{"compound": "rock-salt sodium chloride", "space_group": "No. 225", "system": "+1.5% (001) biaxial strain", "method": "optB88-vdW", "volume [Å3/atom]": 22, "observed": "unstrained NaCl (Fm-3m): volume 22.43 Å³/atom (298 K, diffraction)"}
{"compound": "α-quartz-type beryllium fluoride", "method": "B3LYP", "calculated band gap Eg [eV]": 10.9}
{"compound": "ordered Al0.5In0.5N", "space_group": "No. 166", "method": "revPBE", "volume [Å3/atom]": 11}
{"compound": "ordered Ga0.25Al0.75Sb", "space_group": "No. 156", "method": "HSE06@PBE", "calculated band gap Eg [eV]": 1.1}
{"compound": "KO3Br", "space_group": "No. 160", "method": "DFT-PBEsol", "remark": "without LO-TO splitting", "highest phonon wavenumber at q = 0 (without LO–TO splitting) [cm⁻¹]": 770}
{"compound": "Ta2WCN2", "space_group": "No. 156", "method": "SevenNet-0 (machine-learned potential)", "enthalpy of formation [eV per atom]": -0.5}
{"compound": "LiPGeO4", "space_group": "No. 82", "method": "DFT-r2SCAN", "calculated band gap Eg [eV]": 3.3}
{"compound": "B2 ruthenium aluminide", "method": "DFT-PBE", "density of electronic states g(E) within roughly 0.2 eV on either side of the Fermi level [states/eV per atom]": 0.814, "average electron speed at the Fermi level [10⁵ m/s]": 5.437, "VRH shear modulus G [GPa]": 107.5, "aggregate Young's modulus Y (VRH) [GPa]": 274.5, "second-order elastic constant C11 [GPa]": 316.5, "second-order elastic constant C12 [GPa]": 148.2, "observed": "shear modulus 106 GPa (polycrystal, experimental column of Table 8), Young's modulus 271 GPa (polycrystal, experimental column of Table 8)"}
{"compound": "TiCuAl", "space_group": "No. 216", "method": "DFT-PBEsol", "remark": "without LO-TO splitting", "highest phonon wavenumber at q = 0 (without LO–TO splitting) [cm⁻¹]": 315}
{"compound": "ordered Zr0.25Ti0.75N", "space_group": "No. 221", "method": "DFT-PBE", "volume [Å3/atom]": 10}
{"compound": "AlMo3", "space_group": "P4/mmm", "method": "PET-MAD-S 1.6 (machine-learned potential)", "VRH shear modulus G [GPa]": 63.32, "aggregate Young's modulus Y (VRH) [GPa]": 171.4, "second-order elastic constant C11 [GPa]": 278.6, "second-order elastic constant C12 [GPa]": 125.4, "second-order elastic constant C13 [GPa]": 171.3, "second-order elastic constant C33 [GPa]": 260.6}
{"compound": "TaGeC2", "space_group": "No. 160", "method": "PET-OMat-S (machine-learned potential)", "second-order elastic constant C44 [GPa]": 51.43, "ν (Hill average)": 0.296, "longitudinal acoustic velocity (polycrystalline average) [km s⁻¹]": 5.633, "polycrystalline transverse sound velocity [km s⁻¹]": 3.033, "Debye temperature from elastic constants [K]": 424.6}